DFT results

AM05 predicts that an ordered Cd0.5Zn0.5S(11-20) slab (space group P3m1) (6.0 Å slab) (remark: doubtful: it includes the strain energy of another functional's geometry) has a surface formation energy of 0.39 J m-2.
revPBE predicts that scandium replacing aluminum (ScAl) in aluminium nitride (1 out of 18) has a computed largest spacing between adjacent energy levels near the Fermi level of 4.131 eV and a computed highest occupied to lowest unoccupied eigenvalue gap of 4.131 eV. In the lab, undoped AlN (wurtzite, P63mc) shows a band gap of 6.2 eV (298 K).
DFT-PBE predicts that nitrogen replacing oxygen (NO) (site 2 of 3) in ordered Ba0.5Sr0.5HfO3 (space group Cmmm) (with 16.7% nitrogen) has a net spin magnetic moment per cell of 1 μ_B and a maximum local spin moment of 0.586 μ_B.
DFT-PBEsol predicts that tellurium replacing chlorine (TeCl) in zinc-blende copper monochloride (space group F-43m) (1 out of 16) has a computed largest spacing between adjacent energy levels near the Fermi level of 0.920 eV and a computed highest occupied to lowest unoccupied eigenvalue gap of 0.000 eV. In experiments on undoped CuCl (F-43m), the band gap is 3.4 eV (0 K).
DFT (r2SCAN) predicts that the (100) surface plane of zirconium nickel germanide ZrNiGe2 (space group Pmn21) (5.9 Å slab) (remark: doubtful: it includes the strain energy of another functional's geometry) has a surface formation energy of 1.29 J m-2.
DFT-PBEsol predicts that the (001) surface of Zr2N (space group P42/mnm) (4.9 Å film) has a work function φ of 3.43 eV.
r2SCAN+rVV10 gives the tin lead oxide SnPb3O4 (space group I4mm) an atomic volume of 19.2 A^3/atom.
RPBE gives an alpha-quartz silicon(IV) oxide(0001) slab (7.3 Å slab) a computed band gap Eg of 3.75 eV. In the lab, bulk SiO2 (quartz, P3121) shows a band gap of 9.0 eV (approximate).
DFT-PBE predicts that phosphorus replacing germanium (PGe) (site 7 of 11) in Ge11Si (space group P1) (1 out of 22) has an a of 4.080 Å, a cell parameter along the b axis of 7.032 Å, a lattice parameter c of 10.68 Å, an average of the 4 shortest interatomic distances from the doping site of 2.464 Å and a relative change in mean atomic volume of 0.203 %.
DFT-PBE gives a (110) surface slab of intermetallic Hf2Au (around 9 angstroms thick, outermost gold swapped out for cadmium) a work function φ of 4.26 eV.
DFT-PBE gives the (010) surface of TiSi (space group Cmmm) (12.4 Å film) an electronic density of states near the Fermi level (within about 0.2 eV) of 0.673 states/eV per atom.
MACE-MPA-0 (machine-learned potential) gives a carborundum(10-10) slab (space group P63/mmc) (12.5 Å slab) a surface formation energy of 1.66 J m-2. Measurements on SiC (hexagonal, P63mc) find a mean surface energy of 3 J/m².
DFT-PBEsol predicts that a germanium(IV) oxide(100) slab (space group P43212) (7.5 Å slab) has a computed band gap Eg of 2.50 eV. In experiments on bulk GeO2 (amorphous), the optical gap is 5.6 eV (absorption edge, fused glass).
DFT (LDA) gives neutral antisite silicon on the germanium sublattice (SiGe) in zinc-blende Si0.5Ge0.5 (space group F-43m) (Ge-rich case, periodic cell with 54 atoms) (remark: doubtful: it includes the strain energy of another functional's geometry) a defect formation energy of -0.09 eV.
DFT (LDA) gives an InGaNAs(11-20) slab (space group P3m1) (5.3 Å slab) an EA of 4.79 eV.
EAM (force field) gives intermetallic CoFe (space group Cmmm) an atomic volume of 11.4 A^3/atom. Measurements on CoFe (Pm-3m) find a volume of 11.66 Å³/atom (diffraction).